Calculated properties

4H-ZnS [P63mc], +1.6% biaxial strain in the (0001) plane by PBE → volume 21 Å³ per atom [experiment: unstrained ZnS (4-layer polytype, P63mc): volume 19.81 Å³/atom (diffraction)]
HfW₂Si₆ (hafnium tungsten silicide) [C222, orthorhombic] by r2SCAN → volume 14 Å³ per atom
vanadium dioxide (VO₂) [I4/mmm, tetragonal], alternating spin-up and spin-down (001) planes by PBEsol → volume 23 Å³ per atom [experiment: VO2 (P21/c): volume 9.79 Å³/atom (diffraction)]
hexagonal La2O3 [P-3m1], +3% biaxial strain in the (0001) plane by revPBE → volume 17 Å³ per atom [experiment: unstrained La2O3 (Ia-3): volume 18.62 Å³/atom (diffraction)]
SnO2 [P6222], at 6 GPa by CHGNet 0.3.0+D3(BJ) (machine-learned potential) (remark: doubtful: it relaxed to a cell whose proportions differ from the given one's by over 8%) → volume 18 Å³ per atom [experiment: SnO2 (P42/mnm) at ambient pressure: volume 11.97 Å³/atom (diffraction)]
CdHfMoO₆ (cadmium hafnium molybdenum oxide) [P312, trigonal] by LAK → volume 13 Å³ per atom
SnSiGe₂ [P4̄m2, tetragonal], ε_biax = -1% in the (001) plane by PET-MAD-S 1.6 (machine-learned potential) → volume 25 Å³ per atom
Fe₃Ni₂ intermetallic [C2/m, monoclinic], -1.5% strain applied along the [001] axis by PBEsol → volume 11 Å³ per atom